[DFT-HSE06] Rb2NaKH4 in Cmmm: density = 2.113 g/cm3, mean nearest-neighbour distance = 2.699 angstrom, cell parameter a = 8.073 angstrom, b-axis length = 11.30 angstrom, c-axis lattice parameter = 4.084 angstrom, average distance from the Na site to its 6 nearest neighbors = 2.756 angstrom
[DFT-HSE06] RbCdIrI2Br2Cl2 in P1: density = 4.537 g/cm3, mean nearest-neighbour distance = 2.594 angstrom, cell parameter a = 6.818 angstrom, b-axis length = 6.928 angstrom, c-axis lattice parameter = 7.748 angstrom, avg. distance from Br to its 2 NNs = 2.644 angstrom
[DFT-r2SCAN] niobium palladium germanide NbPdGe in P-6m2: density = 9.527 g/cm3, mean nearest-neighbour distance = 2.630 angstrom, cell parameter a = 4.327 angstrom, c-axis lattice parameter = 2.923 angstrom, average distance from the Nb site to its 14 nearest neighbors = 2.899 angstrom
[DFT-HSE06] Cs2H2FI3 in Fmm2: density = 3.375 g/cm3, mean nearest-neighbour distance = 2.225 angstrom, cell parameter a = 9.761 angstrom, b-axis length = 11.55 angstrom, c-axis lattice parameter = 11.66 angstrom, first-shell ⟨d⟩ at the I site = 2.059 angstrom
[DFT-r2SCAN] La2PtPb3 in Imm2: density = 9.984 g/cm3, mean nearest-neighbour distance = 2.982 angstrom, cell parameter a = 3.906 angstrom, b-axis length = 4.575 angstrom, c-axis lattice parameter = 20.38 angstrom, average distance from the Pb site to its 3 nearest neighbors = 3.037 angstrom
[DFT-r2SCAN] gallium aluminum oxide Ga3AlO6 in R-3: density = 5.738 g/cm3, mean nearest-neighbour distance = 1.894 angstrom, cell parameter a = 8.246 angstrom, c-axis lattice parameter = 9.795 angstrom, avg. distance from Al to its 6 NNs = 1.887 angstrom
[DFT-HSE06] ZrS2 in Fd-3m: density = 3.618 g/cm3, mean nearest-neighbour distance = 2.564 angstrom, cell parameter a = 10.45 angstrom, average distance from the Zr site to its 6 nearest neighbors = 2.564 angstrom; vs observed: ZrS2 (hexagonal, P-3m1): density = 3.87 g/cm³
[DFT-r2SCAN] cadmium hafnium oxide CdHfO3 in R-3: density = 8.567 g/cm3, mean nearest-neighbour distance = 2.081 angstrom, cell parameter a = 5.518 angstrom, c-axis lattice parameter = 14.95 angstrom, average distance from the Cd site to its 6 nearest neighbors = 2.346 angstrom
[DFT-PBEsol] KNaLiP in R3m: density = 1.607 g/cm3, mean nearest-neighbour distance = 2.829 angstrom, cell parameter a = 4.565 angstrom, c-axis lattice parameter = 17.18 angstrom, average distance from the P site to its 6 nearest neighbors = 2.736 angstrom
[DFT-HSE06] Mg5ZnS2Te4 in Cm: density = 3.644 g/cm3, mean nearest-neighbour distance = 2.546 angstrom, cell parameter a = 7.474 angstrom, b-axis length = 13.15 angstrom, c-axis lattice parameter = 7.474 angstrom, β (conventional cell) = 109.2 deg
[DFT-r2SCAN] In3Ga3N2P2As2 in P1: density = 5.503 g/cm3, mean nearest-neighbour distance = 2.194 angstrom, cell parameter a = 6.566 angstrom, b-axis length = 6.576 angstrom, c-axis lattice parameter = 6.715 angstrom, average Ga nearest-neighbor distance = 2.053 angstrom
[DFT-r2SCAN] Cs2SCl4Br2 in I4/mmm: density = 3.467 g/cm3, mean nearest-neighbour distance = 2.679 angstrom, cell parameter a = 7.524 angstrom, c-axis lattice parameter = 10.14 angstrom, average distance from the S site to its 6 nearest neighbors = 2.399 angstrom
[DFT-r2SCAN] Sc-Au-Cu-Ag compound Sc4Au4CuAg3 in I4mm: density = 10.43 g/cm3, mean nearest-neighbour distance = 2.853 angstrom, cell parameter a = 4.967 angstrom, c-axis lattice parameter = 17.48 angstrom, avg. distance from Ag to its 10 NNs = 2.890 angstrom, avg. distance from Cu to its 10 NNs = 2.860 angstrom
[DFT-r2SCAN] scandium silicide ScSi2 in P6/mmm: density = 3.320 g/cm3, mean nearest-neighbour distance = 2.521 angstrom, cell parameter a = 4.002 angstrom, c-axis lattice parameter = 3.648 angstrom, average distance from the Si site to its 3 nearest neighbors = 2.310 angstrom; vs observed: a = 3.66, c = 3.87 Å (diffraction)
[DFT-r2SCAN] Sc-Ti-Ir compound Sc2Ti3Ir in R-3m: density = 6.276 g/cm3, mean nearest-neighbour distance = 2.798 angstrom, cell parameter a = 5.550 angstrom, c-axis lattice parameter = 12.67 angstrom, average distance from the Sc site to its 16 nearest neighbors = 3.216 angstrom
[DFT-r2SCAN] AgIn2GaF6 in P-3m1: density = 4.786 g/cm3, mean nearest-neighbour distance = 2.127 angstrom, cell parameter a = 5.876 angstrom, c-axis lattice parameter = 6.048 angstrom, average distance from the In site to its 9 nearest neighbors = 2.880 angstrom
[DFT-r2SCAN] gallium aluminum nitride Ga3AlN4 in R3m: density = 5.446 g/cm3, mean nearest-neighbour distance = 1.923 angstrom, cell parameter a = 3.158 angstrom, c-axis lattice parameter = 30.95 angstrom, average distance from the N site to its 4 nearest neighbors = 1.934 angstrom
[DFT-r2SCAN] strontium lanthanum oxide Sr3La2O6 in I4/mmm: density = 4.977 g/cm3, mean nearest-neighbour distance = 2.324 angstrom, cell parameter a = 4.512 angstrom, c-axis lattice parameter = 20.87 angstrom, average distance from the La site to its 5 nearest neighbors = 2.300 angstrom
[DFT-r2SCAN] K6F4BrCl in C2/m: density = 2.401 g/cm3, mean nearest-neighbour distance = 2.688 angstrom, cell parameter a = 6.703 angstrom, b-axis length = 13.43 angstrom, c-axis lattice parameter = 6.702 angstrom, β (conventional cell) = 102.4 deg
[DFT-r2SCAN] cesium potassium indium chloride CsKIn2Cl6 in R3: density = 3.151 g/cm3, mean nearest-neighbour distance = 2.754 angstrom, cell parameter a = 7.887 angstrom, c-axis lattice parameter = 18.03 angstrom, avg. distance from K to its 6 NNs = 3.291 angstrom, avg. distance from Cs to its 6 NNs = 3.604 angstrom
[DFT-r2SCAN] Au2In in Cmc21: density = 14.03 g/cm3, mean nearest-neighbour distance = 2.800 angstrom, cell parameter a = 3.723 angstrom, b-axis length = 9.442 angstrom, c-axis lattice parameter = 6.851 angstrom, average distance from the In site to its 11 nearest neighbors = 3.073 angstrom
[HSE06+D3] ScAlO2Cl2 in Pmm2: density = 2.847 g/cm3, mean nearest-neighbour distance = 2.113 angstrom, cell parameter a = 3.281 angstrom, b-axis length = 3.777 angstrom, c-axis lattice parameter = 8.229 angstrom, average distance from the Sc site to its 6 nearest neighbors = 2.203 angstrom
[DFT-r2SCAN] nickel silicide NiSi2 in I4/mcm: density = 5.223 g/cm3, mean nearest-neighbour distance = 2.404 angstrom, cell parameter a = 5.495 angstrom, c-axis lattice parameter = 4.838 angstrom, average distance from the Si site to its 15 nearest neighbors = 2.752 angstrom; vs observed: NiSi2 (cubic, Fm-3m): density = 4.89 g/cm³
[DFT-HSE06] LaGaOTe2 in Pca2_1: density = 6.282 g/cm3, mean nearest-neighbour distance = 2.515 angstrom, cell parameter a = 6.129 angstrom, b-axis length = 13.46 angstrom, c-axis lattice parameter = 6.150 angstrom, first-shell ⟨d⟩ at the Te site = 2.625 angstrom
[DFT-r2SCAN] indium gallium aluminum phosphide In2Ga2AlP5 in I-4m2: density = 4.087 g/cm3, mean nearest-neighbour distance = 2.412 angstrom, cell parameter a = 3.978 angstrom, c-axis lattice parameter = 28.29 angstrom, average distance from the P site to its 4 nearest neighbors = 2.443 angstrom
[DFT-r2SCAN] Ca2La2AlGa3Si4 in Cm: density = 4.389 g/cm3, mean nearest-neighbour distance = 2.659 angstrom, cell parameter a = 19.33 angstrom, b-axis length = 4.145 angstrom, c-axis lattice parameter = 7.182 angstrom, β (conventional cell) = 111.8 deg
[DFT-r2SCAN] Au-Cd-Cu-Zn compound AuCdCuZn in F-43m: density = 11.68 g/cm3, mean nearest-neighbour distance = 2.725 angstrom, cell parameter a = 6.293 angstrom, average distance from the Cd site to its 8 nearest neighbors = 2.725 angstrom
[DFT-r2SCAN] TaSTe in F-43m: density = 7.612 g/cm3, mean nearest-neighbour distance = 2.585 angstrom, cell parameter a = 10.59 angstrom, average distance from the Ta site to its 3 nearest neighbors = 2.419 angstrom
[DFT-r2SCAN] Ge5Sn in I-4m2: density = 5.381 g/cm3, mean nearest-neighbour distance = 2.505 angstrom, cell parameter a = 4.119 angstrom, c-axis lattice parameter = 17.53 angstrom, average distance from the Sn site to its 4 nearest neighbors = 2.609 angstrom
[r2SCAN+rVV10] Sn2MoSiO6 in R3: density = 5.170 g/cm3, mean nearest-neighbour distance = 1.884 angstrom, cell parameter a = 5.005 angstrom, average distance from the Mo site to its 6 nearest neighbors = 2.012 angstrom
[r2SCAN+D3(BJ)] Sn2TiSe4Te2 in C2/m: density = 5.941 g/cm3, mean nearest-neighbour distance = 2.694 angstrom, cell parameter a = 13.67 angstrom, b-axis length = 3.780 angstrom, c-axis lattice parameter = 9.541 angstrom, β (conventional cell) = 103.8 deg
[DFT-r2SCAN] V-In-Ga compound V4InGa in C2/m: density = 7.260 g/cm3, mean nearest-neighbour distance = 2.569 angstrom, cell parameter a = 9.431 angstrom, b-axis length = 3.157 angstrom, c-axis lattice parameter = 6.331 angstrom, β (conventional cell) = 109.5 deg